DFT results

With PBEsol, we obtain for the (11-20) surface plane of AgHF2 [R-3m] (3.7 Å thick layer) a surface energy per unit area of 0.17 J/m2.
Calculations on the (010) surface plane of PbK2SiTe4 [C2/m] (8.4 Å thick layer) with PBE yield a surface energy per unit area of -0.10 J/m2.
With PBE+D3, we obtain for a substitutional As impurity at the C site in 3C-GeC (on 1 of 16 sublattice sites) (remark: doubtful: it includes the strain energy of another functional's geometry) a substitutional energy of 2.13 eV.
With PET-OMat-S (machine-learned potential), we obtain for a neutral O vacancy defect in rutile RuO2 (24-atom supercell, Ru-rich conditions) an E_f of 2.01 eV.
Calculations on an atomically thin sheet of Ge3H (Cl substitution at the outermost H sites) with PBE+D3(BJ) yield an ionization potential of 5.95 eV.
With PET-OMAD-S (machine-learned potential), we obtain for the (001) surface plane of ZnLi [Fd-3m] (4.5 Å thick layer) a surface energy per unit area of 0.90 J/m2.
With MACE-MPA-0 (machine-learned potential), we obtain for dhcp Co a cell volume per atom of 10.9 A^3/atom. Measurements on Co (Fm-3m) find a volume of 11.13 Å³/atom (diffraction).
With r2SCAN, we obtain for a sheet of As4S3Se3 (remark: doubtful) an ionization potential of 5.44 eV.
With r2SCAN, we obtain for Na4SiGeS4O2 [Cm] a hole eff. mass (directional harmonic avg.) of 1.829 m_e.
With PBEsol, we obtain for a substitutional N impurity at the C site in anti-CdI2-type Ta2C (on 1 of 9 sublattice sites) an electronic DOS in a window of about ±0.4 eV centered on the Fermi energy of 0.277 states/eV per atom.
With revPBE, we obtain for Hg4SeSTe2 [Pm] (remark: doubtful: it includes the strain energy of another functional's geometry) a mixing energy relative to Hg2SeTe and Hg2STe in the P3m1 structure of -0.277 meV per atom.
Calculations on a (001) slab of Al5Cu (around 13 Å thick, {111} surface in the parent cubic setting) with RPBE yield an electronic DOS in a window of about ±0.2 eV centered on the Fermi energy of 0.377 states/eV per atom.
With PBE, we obtain for MnMgBaO3 [C2] an a-axis lattice constant of 5.580 Å, a unit cell dimension b of 10.85 Å and a unit cell dimension c of 3.574 Å.
Calculations on SnSSe [Cm] with HSE06 yield a theoretical direct band gap of 1.508 eV.
With PBEsol, we obtain for a neutral N interstitial in face-centered cubic Au (27-site supercell, all Δμ = 0 relative to the elemental phases) (remark: doubtful: it includes the strain energy of another functional's geometry) an E_f of 3.29 eV.
Calculations on a substitutional W impurity at the Sb site in rosiaite (PbSb2O6) (on 1 of 12 sublattice sites) with r²SCAN+rVV10 yield a total spin moment per cell of 1 μB and a maximum spin magnetic moment on a single atom of 0.383 μB.
Calculations on the (010) surface of In2AlP2As [Cm] (6.2 Å film) with r2SCAN yield a mean nearest-neighbor separation of 2.431 Å, a slab thickness d between the centres of the outermost atoms of 4.752 Å and a minimum distance between any two atoms of 2.312 Å.
With PBEsol, we obtain for Ti2CN [R-3m] an electronic DOS in a window of about ±0.4 eV centered on the Fermi energy of 0.310 states/eV per atom.
Calculations on the (010) surface plane of Ge2STe [Cm] (8.1 Å thick layer) with PET-OMAD-S (machine-learned potential) yield a surface energy per unit area of 0.28 J/m2.
Calculations on a neutral Si self-interstitial in TaSi4C5 [P3m1] (40 atoms per supercell) with GFN1-xTB (tight binding) yield an electronic DOS in a window of about ±0.4 eV centered on the Fermi energy of 0.284 states/eV per atom.
Calculations on the (11-20) surface plane of Li5NaP2 [P3m1] (10.8 Å thick layer) with rSCAN (remark: doubtful: it includes the strain energy of another functional's geometry) yield a surface energy per unit area of 0.67 J/m2.
With PBE, we obtain for GeSiN2O [Cm] an avg. distance from Ge to its 4 NNs of 1.837 Å.
Calculations on the (110) surface plane of zinc-blende GaAs [F-43m] (8.0 Å thick layer) with HSE03 yield a theoretical energy gap of 1.45 eV. Experimentally, bulk GaAs (F-43m) has a band gap of 1.4 eV (300 K).
Calculations on Cd3Hg2Se2Te3 [R3m] with PET-OMat-S (machine-learned potential) yield a C44 of 12.15 GPa and an isotropic Poisson ratio (VRH) of 0.333.